DFT results

* LaOI [P4/nmm]: SevenNet-0 (machine-learned potential) atomic volume 28.3 Å3/atom; vs measured: volume 26.12 Å³/atom (diffraction)